Calculated properties

cubic GaAs, uniaxial [110] strain of +3% by MACE-MPA-0 (machine-learned potential) => mean atomic volume 24 Å³/atom; vs measured: unstrained GaAs (F-43m): volume 22.59 Å³/atom (diffraction)
C2 Cr1 Mo1 (space group P6₃/mmc), (0001) in-plane biaxial strain of +1% by PBEsol => mean atomic volume 9 Å³/atom
CaH4ZnO4, sheet, +0.5% biaxial strain in its plane by PBE => strain energy per atom 0.066 meV/atom, mean normal membrane stress (tension positive) 0.341 N/m
laitakarite (Bi4Se3) (space group R-3m) by PET-OMat-S+D3(BJ) (machine-learned potential) => mean atomic volume 30 Å³/atom; vs measured: volume 30.08 Å³/atom (diffraction)
Ge1 N4 Si2 (space group Cc), uniaxial [100] strain of -0.8% by SevenNet-0+D3(BJ) (machine-learned potential) => mean atomic volume 10 Å³/atom
Nb3 O9 Pb2 Sn1 (space group P3̄m1), ε = +2% along [112̄0], all other strain components zero by PET-OMAD-S (machine-learned potential) => strain energy per atom 4.030 meV/atom, uniaxial stress (+ tensile, − compressive) 4.845 GPa
ordered BiGa₀.₅In₀.₅O₃ (space group P6̄m2) by SevenNet-0+D3(BJ) (machine-learned potential) => K0 143 GPa
In2 Sn1 Ti12 Tl1 (space group P6̄m2), uniaxial [0001] strain of +1.5% by r²SCAN+SOC => density of states within about 0.4 eV of the Fermi energy 1.055 states/eV per atom
ordered Hf₀.₇₅Zr₀.₂₅N (space group I4/mmm), (110) in-plane biaxial strain of +1.2% by PET-OMat-S (machine-learned potential) => mean atomic volume 12 Å³/atom
Cd2 Mn1 S3 (space group I4̄m2) by r²SCAN+rVV10 (remark: doubtful: it includes the strain energy of another functional's geometry) => formation enthalpy -0.9 eV per atom
O7 Sb2 Ti2 (space group Fd3̄m) by SevenNet-0 (machine-learned potential) (remark: without LO-TO splitting) => maximum zone-center phonon frequency (no LO-TO splitting) 692 cm^-1
O2 Sn1 (space group P3₁21), (101̄0) in-plane biaxial strain of -0.5% by PBE => calculated energy band gap 1.9 eV; vs measured: O2 Sn1 (P42/mnm): band gap 3.7 eV (n-type)
Ge (space group Cmcm) by PBEsol => mean atomic volume 25 Å³/atom; vs measured: Ge (Fd-3m): volume 22.64 Å³/atom (298 K, diffraction)
As1 Bi2 Ga2 In1 (space group Cm) by r2SCAN => calculated density 6.756 g/cc, nearest-neighbor distance averaged over all atoms 2.602 angstrom, lattice parameter a 14.66 angstrom, unit-cell parameter b 4.404 angstrom, unit-cell edge length c 6.272 angstrom, β (conventional cell) 114.9 deg
ordered Ge₀.₅Si₀.₅O₂ (space group Cmmm), uniaxial [100] strain of +2.4% by PBE => strain energy per atom 6.259 meV/atom, uniaxial stress (+ tensile, − compressive) 9.466 GPa
Nb1 S2, 2D sheet, lattice fixed to that of NbSe₂ by WC => workfunction 6.2 eV
anti-K2NiF4-type Sr₄P₂O by PBE+D3 => average electron effective mass 0.25 m₀
As3 B2 Ga1 (space group Imm2), (001) in-plane biaxial strain of -0.5% by HSE06@PBE => calculated Eg (direct) 1.514 eV
Pd4 Y3 (space group R3̄) by LDA => density of states within about 0.4 eV of the Fermi energy 0.497 states/eV per atom
Pd4Al3Pb (space group R3) by r2SCAN => calculated density 9.269 g/cc, nearest-neighbor distance averaged over all atoms 2.564 angstrom, lattice parameter a 7.074 angstrom, unit-cell edge length c 8.852 angstrom, average Pb-site bond length (13 nearest neighbors) 2.942 angstrom
wurtzite AlSb (space group P6₃mc), (0001) in-plane biaxial strain of -1.2% by PBE => softest optical mode frequency at q = 0 (negative if unstable) 46.82 cm^-1
Ag3 In2 Sn1 (space group P4/mmm), uniaxial [100] strain of +2.25% by MACE-MPA-0 (machine-learned potential) => strain energy per atom 0.683 meV/atom, uniaxial stress (+ tensile, − compressive) 0.426 GPa
Al1 Pt4 Ti1 (space group F4̄3m) by LDA (remark: doubtful: it includes the strain energy of another functional's geometry) => formation enthalpy -0.4 eV per atom
In2NP (space group P-3m1) by PBEsol (remark: doubtful) => Fermi-surface average of vF 7.040 10⁵ m/s
WMoO4 (space group P-6m2) by LDA => softest optical mode frequency at q = 0 (negative if unstable) 28.07 cm^-1
Br6 K2 Se1 (space group Fm3̄m), +1% (001) biaxial strain, out-of-plane dimension fixed by GLLB-SC => average electron effective mass 0.39 m₀
O6 Ru1 Sr2 Zr1 (space group I4/m), (100) in-plane biaxial strain of -2.4% by MACE-MPA-0 (machine-learned potential) => strain energy per atom 13.04 meV/atom, mean in-plane stress (negative in compression) -6.619 GPa
B2 TiCo (space group Pm-3m) by PBE (remark: doubtful) => mean atomic volume 13 Å³/atom
CuAlC2O6 (space group R-3) by LDA => lattice parameter a 4.537 angstrom, unit-cell edge length c 14.47 angstrom, calculated density 4.064 g/cc, nearest-neighbor distance averaged over all atoms 1.437 angstrom
In6P2AsSb3 (space group Pmm2) by PBEsol => Debye temperature from elastic wave velocities 222.7 K
Ge1 Pt1 Zr1 (space group P4̄3m) by PBEsol => density of states within about 0.4 eV of the Fermi energy 0.680 states/eV per atom, energy relative to the F4̄3m ordering 440.3 meV/atom
hexagonal diamond Sn by GFN1-xTB (tight binding) => K0 58 GPa; vs measured: Sn (β-Sn (white), I41/amd): bulk modulus 56.6 GPa (295 K)